Computed values

Compound	Space group	Theory	Atomic volume [Å³ per atom]	measured
cubic BaF2	-	r2SCAN-L	19.7	volume = 19.86 Å³/atom (diffraction)
Cr2O3	R-3c	MS2	9.6	volume = 9.65 Å³/atom (diffraction)
La3CuGeSe7	P63	PBEsol	24.8	volume = 25.46 Å³/atom (diffraction)
cotunnite (PbCl2)	Pnma	PBE0	27.6	volume = 25.91 Å³/atom (diffraction)
trirutile NiTa2O6	-	B3LYP	11.6	volume = 11.33 Å³/atom (diffraction)
Ba2YTaO6	Fm-3m	PBEsol	14.9	-
Ni2MnGa	Fm-3m	optB86b-vdW	11.9	-
LuCo3B2	P6/mmm	r2SCAN+D3	10.3	volume = 10.77 Å³/atom (diffraction)
half-Heusler HfCoSb	-	r2SCAN	18.3	-
CsCuS6	P-1	LAK	26.5	volume = 25.24 Å³/atom (diffraction)
SmPd2Al3	P6/mmm	r2SCAN+D4	17.6	volume = 17.76 Å³/atom (diffraction)
ilmenite (FeTiO3)	-	r2SCAN	10.3	volume = 10.53 Å³/atom (diffraction)
RbFeMo2O8	P-3m1	r2SCAN+D4	17.2	-
lacunar spinel GaMo4S8	F-43m	vdW-DF2	19.8	volume = 17.77 Å³/atom (diffraction)
cubic CeO2	-	r2SCAN	13.4	volume = 13.20 Å³/atom (diffraction)
Sm2Ti2O5S2	I4/mmm	PBE0	15.2	volume = 15.22 Å³/atom (diffraction)
C15 HfZn2	Fd-3m	LAK	16.9	volume = 16.34 Å³/atom (diffraction)
Ag2PdO2	Immm	HSE06	14.0	volume = 13.56 Å³/atom (diffraction)
alpha-Al2O3	R-3c	RPBE	8.9	volume = 8.49 Å³/atom (298 K, diffraction)
C15 NbCo2	Fd-3m	MACE-MPA-0 (a learned potential that was trained on PBE), at its own relaxed structure and not DFT's	12.8	volume = 12.95 Å³/atom (diffraction)
LaCu2	P6/mmm	optB86b-vdW	20.4	volume = 20.81 Å³/atom (diffraction)
rocksalt HfN	Fm-3m	r2SCAN	11.5	volume = 11.53 Å³/atom (diffraction)
Cs2SnP2Se6	P21/c	MS2	34.6	volume = 32.97 Å³/atom (293 K, diffraction)
KH3Se2O6	Pbcn	LAK	13.1	-